Computed values

compound & symmetry & experimental value & method & remark & result \\
\hline
MnPdGe₂ & P-3m1, No. 164 & - & DFT-r2SCAN & - & largest atom-resolved magnetic moment 3.51 Bohr magnetons; saturation magnetic polarisation Js 0.60 T; magnitude of the spin polarization at the Fermi level 38 %; E(lowest non-FM order) − E(FM) 7 meV per magnetic atom \\
Mo₃C₂ & R-3c, No. 167 & - & linear response in r2SCAN & - & electron-phonon mass enhancement parameter λ at the r2SCAN level 1.76 \\
VRu₂B & Cmce, No. 64 & - & DFT-r2SCAN & - & mean atomic volume 11.4 Å^3/atom \\
MnWO₄ & I4₁md, No. 109 & MnWO4 (P2/c): ordered moment 4.6 μB (for Mn, at a low temperature, by neutron powder diffraction, on a polycrystal) & r2SCAN+U & - & largest atom-resolved magnetic moment 4.05 Bohr magnetons; saturation magnetic polarisation Js 0.00 T; E(lowest non-FM order) − E(FM) -12 meV per magnetic atom \\
SrNi₄Si & Pmma, No. 51 & - & DFT-r2SCAN & - & crystal density 6.85 g/cm³; energy above the convex hull of competing phases 50 meV per atom; cohesive energy per atom 4.47 eV atom⁻¹; electronic density of states at the Fermi level N(EF) 0.38 per eV per atom \\
Sc₃ZrGeAs₃ & Pm-3m, No. 221 & - & DFT-r2SCAN & - & shear elastic modulus 56 GPa; Young's modulus 141 GPa \\
Rb₃Li₄TlCo₆W₄O₂₂ & P1, No. 1 & - & r2SCAN+U & - & crystal density 4.93 g/cm³; energy above the convex hull of competing phases 57 meV per atom \\
NiFeSe4 & P2/m & - & DFT-r2SCAN & - & formation energy from the elements -0.30 eV atom⁻¹ \\
CaTiN₂ & Pmmn, No. 59 & - & DFT-r2SCAN & - & formation energy from the elements -1.64 eV atom⁻¹ \\
Zr3Fe3BeSi2 & P-62m & - & DFT-r2SCAN & - & formation energy from the elements -0.52 eV atom⁻¹ \\
PtHfIrO₆ & Pca2₁, No. 29 & - & DFT-r2SCAN & - & crystal density 10.91 g/cm³; energy above the convex hull of competing phases 69 meV per atom; cohesive energy per atom 5.75 eV atom⁻¹ \\
LiI & P6₃/mmc, No. 194 & - & derived from diffusion Monte Carlo on cohesion (with LDA's fixed nodes) and from the RPA on formation and cohesion (on r2SCAN's orbitals) & - & amount by which the random phase approximation underestimates the cohesive energy 0.18 eV atom⁻¹ \\
Ba₂PF & Pca2₁, No. 29 & - & DFT-r2SCAN & - & formation energy from the elements -2.30 eV atom⁻¹ \\
Hf₂TiC₃ & P-3m1, No. 164 & - & DFT-r2SCAN & - & net magnetic moment μ 0.00 μB per atom \\
Cu₃O₂(BO₃) & P2₁/c, No. 14 & - & r2SCAN+U & - & net magnetic moment μ 0.00 μB per atom \\
Cd2MnO4 & Pbam & - & r2SCAN+U & the magnetic order is undecided & net magnetic moment μ 0.43 μB per atom \\